DFT results

crystal, symmetry, case, functional, remark, result, lab value
ScCu2AlO4, P-3m1, -, SevenNet-l3i5 (machine-learned potential), -, elastic constant C44 25.36 GPa; Poisson's ratio ν_H in the Hill approximation 0.346; aggregate compressional wave velocity V_P 6.769 km s⁻¹; transverse wave speed c_T in a polycrystalline solid 3.284 km s⁻¹; θ_D from elastic constants 485.0 K, -
Ag2MgHfSe4, P-3m1, -, PET-OMat-S (machine-learned potential), -, elastic constant C44 3.25 GPa; Poisson's ratio ν_H in the Hill approximation 0.399, -
RbLiCuBr4, I-4m2, -, PET-OMat-S (machine-learned potential), -, elastic constant C44 4.06 GPa; Poisson's ratio ν_H in the Hill approximation 0.307; aggregate compressional wave velocity V_P 2.515 km s⁻¹; transverse wave speed c_T in a polycrystalline solid 1.327 km s⁻¹; θ_D from elastic constants 133.1 K, -
MnFe2, P-3m1, -, MACE-MPA-0 (machine-learned potential), -, elastic constant C44 67.57 GPa; Poisson's ratio ν_H in the Hill approximation 0.220; aggregate compressional wave velocity V_P 5.123 km s⁻¹; transverse wave speed c_T in a polycrystalline solid 3.068 km s⁻¹; θ_D from elastic constants 453.4 K, -
tetramanganese nitride, Pm-3m, -, DFT (PBEsol), doubtful, elastic constant C44 138.8 GPa; maximum local spin moment 3.047 μB; Poisson's ratio ν_H in the Hill approximation 0.228; aggregate compressional wave velocity V_P 7.878 km s⁻¹; transverse wave speed c_T in a polycrystalline solid 4.674 km s⁻¹; θ_D from elastic constants 714.3 K, "ordered moment 4 μB (for Mn, corner site, approximate)"
InGaSb2, P3m1, -, PET-OMat-S (machine-learned potential), -, elastic constant C44 17.94 GPa; Poisson's ratio ν_H in the Hill approximation 0.273; calculated Vickers hardness (empirical relation) 3.175 GPa; aggregate compressional wave velocity V_P 3.554 km s⁻¹; transverse wave speed c_T in a polycrystalline solid 1.987 km s⁻¹; θ_D from elastic constants 204.6 K, -
GeSiC2, P6_3mc, -, PET-MAD-S 1.6 (machine-learned potential), -, elastic constant C44 142.9 GPa, -
Ta6CN2, P312, -, PET-MAD-S 1.6 (machine-learned potential), -, elastic constant C44 154.5 GPa, -
In2AlSb2As, P3m1, -, DFT (PBEsol), -, elastic constant C44 21.19 GPa, -
MgZnSe2, P3m1, -, PET-OMAD-S+D3(BJ) (machine-learned potential), -, elastic constant C44 12.31 GPa, -
Cr4MoN5, P-6m2, -, PET-OMat-S (machine-learned potential), -, elastic constant C44 119.0 GPa, -
wurtzite mercury selenide, -, -, PET-OMAD-S (machine-learned potential), -, elastic constant C44 11.06 GPa; Poisson's ratio ν_H in the Hill approximation 0.382; aggregate compressional wave velocity V_P 2.869 km s⁻¹; transverse wave speed c_T in a polycrystalline solid 1.253 km s⁻¹; θ_D from elastic constants 137.4 K, "HgSe (F-43m): Poisson's ratio 0.361 (isotropic average of measured elastic constants), Debye temperature 151 K (from elastic constants, 10 MHz pulse-echo elastic constants)"
rhombohedral aluminium fluoride, -, at the lattice parameters of GaF3, PET-OMat-S+D3(BJ) (machine-learned potential), -, elastic constant C44 80.15 GPa; Poisson's ratio ν_H in the Hill approximation -0.162; aggregate compressional wave velocity V_P 6.125 km s⁻¹; transverse wave speed c_T in a polycrystalline solid 4.623 km s⁻¹; θ_D from elastic constants 646.2 K, -
Fe3TeO6, R3, -, CHGNet 0.3.0 (machine-learned potential), -, elastic constant C44 27.18 GPa; Poisson's ratio ν_H in the Hill approximation 0.391; aggregate compressional wave velocity V_P 5.125 km s⁻¹; transverse wave speed c_T in a polycrystalline solid 2.167 km s⁻¹; θ_D from elastic constants 320.7 K, -
ZrMoN2, P-3m1, -, SevenNet-l3i5 (machine-learned potential), -, elastic constant C44 110.3 GPa; Poisson's ratio ν_H in the Hill approximation 0.380; aggregate compressional wave velocity V_P 7.586 km s⁻¹; transverse wave speed c_T in a polycrystalline solid 3.343 km s⁻¹; θ_D from elastic constants 499.1 K, -
Cd4S3Se, P3m1, -, Stillinger-Weber (force field), -, elastic constant C44 36.02 GPa, -
Co9PtNi2, P4/mmm, -, EAM (force field), -, elastic constant C44 98.99 GPa; Poisson's ratio ν_H in the Hill approximation 0.346; aggregate compressional wave velocity V_P 5.047 km s⁻¹; transverse wave speed c_T in a polycrystalline solid 2.447 km s⁻¹; θ_D from elastic constants 364.4 K, -
GeSi5, I-4m2, -, PET-OMat-S (machine-learned potential), -, elastic constant C44 69.82 GPa, -
Al3Ga2P4As, R3m, -, PET-MAD-S 1.6 (machine-learned potential), -, elastic constant C44 41.00 GPa; Poisson's ratio ν_H in the Hill approximation 0.249; calculated Vickers hardness (empirical relation) 6.983 GPa; aggregate compressional wave velocity V_P 6.442 km s⁻¹; transverse wave speed c_T in a polycrystalline solid 3.725 km s⁻¹; θ_D from elastic constants 447.0 K, -
TlAu3O2, P-3m1, -, MACE-MPA-0 (machine-learned potential), doubtful: it relaxed to a cell whose proportions differ from the given one's by over 8%, elastic constant C44 3.84 GPa; Poisson's ratio ν_H in the Hill approximation 0.355; aggregate compressional wave velocity V_P 1.502 km s⁻¹; transverse wave speed c_T in a polycrystalline solid 0.712 km s⁻¹; θ_D from elastic constants 82.92 K, -
TaRhCo2, P4/mmm, -, PET-OMat-S (machine-learned potential), -, elastic constant C44 178.7 GPa, -
Ti2PtNiSn2, R3m, -, MACE-MPA-0 (machine-learned potential), -, elastic constant C44 52.99 GPa, -
Al6C3As2, R-3m, -, MACE-MPA-0 (machine-learned potential), -, elastic constant C44 28.98 GPa, -
Ti4W2AlSn, R-3m, -, SevenNet-l3i5 (machine-learned potential), -, elastic constant C44 12.86 GPa, -
Li3Pd, I4/mmm, at the lattice parameters of Li3In, DFT (PBE), -, elastic constant C44 11.95 GPa, -
NbMoNi6, P-6m2, -, SevenNet-0 (machine-learned potential), -, elastic constant C44 47.99 GPa; Poisson's ratio ν_H in the Hill approximation 0.377; aggregate compressional wave velocity V_P 5.540 km s⁻¹; transverse wave speed c_T in a polycrystalline solid 2.464 km s⁻¹; θ_D from elastic constants 360.7 K, -
rock-salt zinc telluride, Fm-3m, -, DFT (PBEsol), -, elastic constant C44 19.24 GPa; Poisson's ratio ν_H in the Hill approximation 0.323; aggregate compressional wave velocity V_P 3.751 km s⁻¹; transverse wave speed c_T in a polycrystalline solid 1.918 km s⁻¹; θ_D from elastic constants 226.0 K, "ZnTe (F-43m): Poisson's ratio 0.31, longitudinal speed of sound 3.8 km/s (298 K), Debye temperature 220 K"
V6CN2, P312, -, PET-MAD-S 1.6 (machine-learned potential), -, elastic constant C44 141.7 GPa, -
GaAlSb2, P-4m2, -, PET-OMAD-S+D3(BJ) (machine-learned potential), -, elastic constant C44 37.29 GPa, -
GeSSe, P3m1, -, PBE+D3(BJ), -, elastic constant C44 10.98 GPa, -
Ba2HfNbO6, P4/mmm, -, PET-MAD-S 1.6 (machine-learned potential), -, elastic constant C44 91.79 GPa, -
hcp copper, -, -, PET-MAD-S 1.6 (machine-learned potential), -, elastic constant C44 38.26 GPa, -